| crystal | space group | theory | result | observed |
|---|---|---|---|---|
| 3R-WS2 | R3m | r²SCAN+D4 | V/N 18.2 Å³ per atom | volume 17.74 Å³/atom (diffraction) |
| V6Sc4C9 | #10 | r²SCAN | crystallographic density Dx 4.90 g/cm^3; decomposition energy ΔEd (compound minus competing phases) 92 meV/atom; atomization energy per atom 6.49 eV per atom; D(EF) 0.28 per eV per atom | - |